## Hf<sub>2</sub>ZrC<sub>3</sub> (hafnium zirconium carbide) (I4/mmm)
SevenNet-l3i5 (machine-learned potential) results
volume per atom: 13 A^3/atom

## ZrTi3Ge2 (Fmm2)
MACE-MPA-0 (machine-learned potential) results
volume per atom: 17 A^3/atom

## Zn<sub>3</sub>Cd<sub>3</sub>SnGe<sub>5</sub>As<sub>12</sub> (P1)
r²SCAN results
volume per atom: 24 A^3/atom

## Ca2Pd2CuGe3 (Pm)
HSE06 results
volume per atom: 20 A^3/atom

## intermetallic Co<sub>2</sub>Os<sub>2</sub>Ga (Cm)
MACE-MPA-0 (machine-learned potential) results
volume per atom: 13 A^3/atom

## intermetallic PtCo<sub>3</sub>Ni (Cm)
PET-OMat-S (machine-learned potential) results
volume per atom: 12 A^3/atom

## intermetallic PtAg (Pmmn)
PET-OMAD-S (machine-learned potential) results
volume per atom: 16 A^3/atom

## Au4Al3 (I4/mmm)
SevenNet-0 (machine-learned potential) results
volume per atom: 17 A^3/atom

## LaOBr (P4/nmm)
SevenNet-0 (machine-learned potential) results
remark: doubtful: it relaxed to a cell whose proportions differ from the given one's by over 8%
volume per atom: 23 A^3/atom
measured: volume 21.07 Å³/atom (diffraction)

## SnZnSSe (R3m)
LDA results
volume per atom: 24 A^3/atom

## W<sub>2</sub>Sb<sub>3</sub> (tungsten antimonide) (C2/m)
SOGGA results
volume per atom: 21 A^3/atom

## CsRbInBiI6 (F-43m)
r2SCAN-L results
volume per atom: 50 A^3/atom

## CrCoP (Pnma)
PET-OMat-S (machine-learned potential) results
volume per atom: 11 A^3/atom

## CaMnF<sub>6</sub> (calcium manganese fluoride) (Fm-3m)
PBEsol results
volume per atom: 17 A^3/atom

## Ca<sub>6</sub>SnSiO<sub>2</sub> (Pmma)
SevenNet-l3i5+D3(BJ) (machine-learned potential) results
volume per atom: 21 A^3/atom

## Zr<sub>4</sub>AsSe<sub>3</sub>S<sub>2</sub> (C2/m)
r²SCAN results
volume per atom: 23 A^3/atom